Calculated properties

- rutile nickel(II) fluoride: r²SCAN polycrystalline transverse sound velocity 2.959 km/s, elastic-constant Debye temperature TD 445.3 K; vs experiment: transverse speed of sound = 3.088 km/s (rutile, 300 K, isotropic Hill average from single-crystal elastic constants, ultrasonic pulse), Debye temperature = 459 K (single crystal, from elastic constants)
- SiC (P-6m2): GGA-PBE DOS within ~0.2 eV of EF 0.283 states/eV per atom, mean Fermi velocity ⟨vF⟩ 10.78 10⁵ m/s